Simulation summary

[GFN1-xTB (tight binding)] SbB5P6 [Cm]: computed band gap = 0.0 eV
[PBE] Pt2CoIrSi4 [Pm]: computed band gap = 0.0 eV
[revPBE] ZrNbO4 [P-4m2] (remark: doubtful: the average over energy may be far from the value at the Fermi level itself, and can even change the other way): density of states within about 0.2 eV of the Fermi level = 0.649 states/eV per atom
[SevenNet-0 (machine-learned potential)] BaMn2P2 [I4/mmm]: formation energy = -0.8 eV/atom
[PW91] ordered W0.25Mo0.75N [P-6m2]: computed band gap = 0.0 eV
[SevenNet-l3i5 (machine-learned potential)] MgBi2 [P6/mmm]: formation energy = 0.1 eV/atom
[rev-vdW-DF2] WHf3Se2Te6 [P3m1]: density of states within about 0.4 eV of the Fermi level = 0.448 states/eV per atom
[PBEsol] ordered Si2.75Ge0.25N4 [P1], -1% uniaxial strain parallel to [001]: volume = 11 Å³/atom
[PBEsol+U] KLaTi2O6 [Amm2], [100]–[001] shear strain: +2.25%: computed band gap = 2.5 eV
[PBE] LiFeAs2O7 [C2], fixed LiAlAs2O7 cell: mean distance to the nearest neighbour = 1.742 Å, mean distance from the Fe site to its 6 nearest neighbours = 1.978 Å
[PET-MAD-S 1.6 (machine-learned potential)] HfTiGeSi3 [C2]: volume = 15 Å³/atom
[PBE] Al3P2As [P3m1]: volume = 22 Å³/atom
[LDA] Mn2FePt3 [Cmmm] (remark: doubtful): net magnetic moment = 1.5 μB/atom
[LAK] SrLaFeTiO6 [F-43m], +0.75% uniaxial strain parallel to [111]: net magnetic moment = 0.2 μB/atom
[PBEsol] Pb2SbNbO6 [Pmm2]: volume = 16 Å³/atom
[HSE06@PBE] c-HfO2: computed smallest direct gap = 5.625 eV; vs experimental value: HfO2 (phase not stated): smallest direct gap 5.9 eV
[PBE+D3(BJ)] demicheleite-(Cl) (BiSCl) [Pnma]: lattice constant a = 7.780 Å, lattice constant b = 3.988 Å, lattice constant c = 9.750 Å, density = 6.071 g/cm³, mean distance to the nearest neighbour = 2.731 Å; vs experimental value: a = 7.751, b = 3.995, c = 9.992 Å (diffraction, on the paper's own axes), density 6.04 g/cm³ (298 K, X-ray)
[PET-MAD-S 1.6 (machine-learned potential)] InAlP2 [P-4m2], -0.8% biaxial strain in the (001) plane: volume = 23 Å³/atom
[r²SCAN] ordered Sc0.5In0.5N [P4/mmm], +3.6% uniaxial strain parallel to [110] (remark: without LO-TO splitting): highest zone-center phonon frequency = 540 cm-1
[r²SCAN] cubic K2SiF6 [Fm-3m], +1% biaxial strain in the (001) plane: volume = 15 Å³/atom; vs experimental value: unstrained K2SiF6 (Fm-3m): volume 14.47 Å³/atom (diffraction)
[HSE06] ordered Ba0.5Sr0.5O2 [I422]: computed smallest direct gap = 4.240 eV
[PBE+U] Mg3Cr2O7 [Cmcm]: lattice constant a = 17.84 Å, lattice constant b = 5.128 Å, lattice constant c = 5.406 Å
[PBE+U] Sc2FeAlO6 [P4/mmm], under 12 GPa pressure: net magnetic moment = 0.3 μB/atom
[PBEsol] CoNiB2 [P21/m]: lattice constant a = 3.882 Å, lattice constant b = 2.980 Å, lattice constant c = 5.612 Å, density = 7.500 g/cm³, mean distance to the nearest neighbour = 1.934 Å, β of the conventional cell = 108.3 °